Simulation summary

[PBE] (001) CrB-type vanadium monoboride surface, 8.9 Å film: vacuum work function = 3.92 eV
[PBEsol] CaZnBiF (P4/nmm, No. 129): heat of formation = -1.61 eV per atom
[PBE+D3(BJ)] silicon diselenide (Ibam, No. 72): heat of formation = -0.38 eV per atom [measured: formation enthalpy -180 kJ/mol, or -0.61 eV/atom (298 K, thermochemical tables)]
[HSE06] galena (lead sulfide) (Fm-3m, No. 225), (110)-oriented surface, 6.3 Å film: calculated band-gap energy = 0.00 eV [measured: bulk PbS (Fm-3m): band gap 0.4 eV (298 K)]
[HSE06] CuFeMn₂O₆ (R3, No. 146): calculated maximum gap around the Fermi energy = 0.796 eV, calculated gap between the highest occupied and lowest unoccupied levels = 0.796 eV, maximum atom-resolved spin moment = 3.897 Bohr magnetons
[LDA] In2AlGaO6 (R3): direction-averaged hole mass mh (harmonic mean) = 1.661 m₀
[PBEsol] MoSi₄C₅ (R3m, No. 160), N at the C position (site 1 of 5), 6.67% N: cell parameter a = 3.067 Å, cell length c = 39.50 Å, average of the 4 shortest interatomic distances from the doping site = 1.936 Å, relative change in mean atomic volume = -0.626 %
[PBE] chalcopyrite CuAlS2 (I-42d), Cd substituting for Cu, 1 in 8 (remark: doubtful): total magnetization of the cell = 0.133 Bohr magnetons, maximum atom-resolved spin moment = 0.011 Bohr magnetons
[r2SCAN+D3(BJ)] MoNbS₄ (P-6m2, No. 187), neutral Nb vacancy, under -1.2% of biaxial strain in the (0001) plane, 24-atom cell, from the pure elements: formation enthalpy = 5.75 eV
[PBEsol] HfZr₂TiO₈ (I-4, No. 82), neutral Zr vacancy (4-fold site), 24-atom cell, from the pure elements: formation enthalpy = 15.28 eV
[MACE-MPA-0 (machine-learned potential)] Zr2AlC MAX phase (P63/mmc), neutral C vacancy, 32-atom cell, from the pure elements: formation enthalpy = 2.90 eV
[PBEsol] tantalum disulfide, neutral Ta vacancy in a sheet, 36-atom cell: vacuum work function = 6.03 eV
[PBE+D3(BJ)] (0001) beta-germanium nitride surface (P6₃/m, No. 176), 4.7 Å film: ionization potential (IP) = 6.19 eV
[PBEsol] (11-20) WAlN₂ surface (P3m1, No. 156), 8.9 Å film: vacuum work function = 3.71 eV
[PBE] Ca3ZnCu2O6 (P2/m), neutral Zn-on-Cu antisite, 24-atom cell: density of states within about 0.4 eV of the Fermi energy = 0.134 states/eV per atom
[rVV10] (0001) Ir₃Pt surface (P6₃/mmc, No. 194), 6.7 Å film: density of states within about 0.2 eV of the Fermi energy = 1.619 states/eV per atom
[revPBE] PbSe, (001) film, about 9 Å thick, with Ba for the outermost Pb: ionization potential (IP) = 3.59 eV
[PBEsol] FePtNi₆ (P4/mmm, No. 123), neutral Fe vacancy, 32-atom cell: density of states within about 0.4 eV of the Fermi energy = 1.235 states/eV per atom, near-EF spin polarization = -54.16 %, total magnetization of the cell = 25.01 Bohr magnetons, maximum atom-resolved spin moment = 2.817 Bohr magnetons
[PBEsol] molybdenum phosphide (P3m1, No. 156), under +1.2% of biaxial strain in the (0001) plane: cell parameter a = 3.248 Å, cell length c = 3.149 Å
[r2SCAN] Li₄Br₃Cl (Pm-3m, No. 221): Γ-point frequency of the computational cell's topmost phonon branch = 223.7 1/cm, ΔE_mix vs. Fm-3m LiCl and Fm-3m LiBr = 11.18 meV per atom
[PBE+D4] (001) sodium sulfide surface (Pnma, No. 62), 16.6 Å film (remark: doubtful: it includes the strain energy of another functional's geometry): surface energy γ = 0.45 J m⁻²
[r2SCAN] (010) HfTiS₄ surface (Cmmm, No. 65), 8.4 Å film: surface energy γ = 0.21 J m⁻²
[LDA] SnGe₄SeTe₄ (Cm, No. 8), Sb at the Te position (site 1 of 4), 1 in 12 (remark: doubtful: it includes the strain energy of another functional's geometry): ΔE_sub = 0.64 eV
[LAK] carbon (R-3m, No. 166), two-dimensional crystal, 1 layer: vacuum work function = 4.21 eV [measured: C (graphene): work function 4.5 eV (monolayer, neutral graphene)]
[PET-OMAD-S (machine-learned potential)] (110) HfTa₂C₃ surface (I4/mmm, No. 139), 6.7 Å film: surface energy γ = 1.74 J m⁻²
[PBEsol] Mg₄Se₃Te (Cm, No. 8), neutral Mg vacancy (site 2 of 4), 32-atom cell: mean outward NN displacement Δr around the defect = -0.344 Å, largest host-atom relaxation distance = 0.714 Å
[LDA] BaSrScTaO₆ (F-43m, No. 216): G_VRH = 112.2 GPa, modulus of elasticity (Hill average) = 278.5 GPa, Γ-point frequency of the computational cell's topmost phonon branch = 866.3 1/cm, isotropic Poisson ratio (VRH) = 0.241, longitudinal wave velocity of the polycrystalline aggregate = 6.884 km/s, transverse acoustic velocity vT in polycrystalline form = 4.022 km/s
[LDA] TaWMo₂Se₈ (P-6m2, No. 187), neutral W antisite on the Mo site, 36-atom cell: density of states within about 0.4 eV of the Fermi energy = 0.202 states/eV per atom
[PBEsol] MgZnSe2 (P3m1): Γ-point frequency of the computational cell's topmost phonon branch = 300.7 1/cm
[PBEsol] Ag2In2AsBr (Pmn21), neutral In vacancy (next to 2 Ag and 2 As), 24-atom cell: mean outward NN displacement Δr around the defect = -0.100 Å, largest host-atom relaxation distance = 0.398 Å
[PW91] VF4, O substituting for F (1-fold site) in a sheet, 6.25% O: total magnetization of the cell = 3 Bohr magnetons, maximum atom-resolved spin moment = 0.936 Bohr magnetons
[r2SCAN] TaTi₃ (Fm-3m, No. 225): heat of formation = 0.09 eV per atom